Calculated properties

Crystal	Symmetry	observed	Method	Bulk modulus B [GPa]
rutile germanium oxide	-	bulk modulus = 258 GPa (rutile, K' assumed 7)	rigid-ion Morse (force field)	281
orthorhombic VWN₂	Imm2	-	PET-OMat-S (machine-learned potential)	365
bronze-phase titania	-	TiO2 (tetragonal): bulk modulus = 206 GPa (polycrystal, 293 K)	GGA-PBEsol	195
MgCdScGa3O8	R3m	-	SevenNet-l3i5 (machine-learned potential)	151
orthorhombic LuTaO₄ (lutetium orthotantalate)	Cmmm	-	MACE-MPA-0 (machine-learned potential)	182
monoclinic In₄PAs₃	Pm	-	PET-OMAD-S (machine-learned potential)	56
monoclinic SnSi₃O₈	C2	-	SevenNet-0 (machine-learned potential)	12
beta-gallium(II) telluride	-	GaTe (C2/m): bulk modulus = 36.1 GPa (high-pressure diffraction)	PBE+D3(BJ)	27
rhombohedral Ag₄CaPSb	R3m	-	PET-MAD-S 1.6 (machine-learned potential)	61
orthorhombic PtCoFe₂	Cmcm	-	EAM (force field)	241
TiSnSi2O8	Pmmm	-	MACE-MPA-0 (machine-learned potential)	214
hexagonal Al₂SeS	P6̄m2	-	PBE+D3(BJ)	33
tetragonal TaTiC₂	P4/mmm	-	r²SCAN	305
HfNiSi4	R-3m	-	MACE-MPA-0 (machine-learned potential)	110
Heusler FeCo₂Si	-	-	GGA-PBEsol	226
rhombohedral Al₇N₄P₃	R3m	-	PET-MAD-S 1.6 (machine-learned potential)	131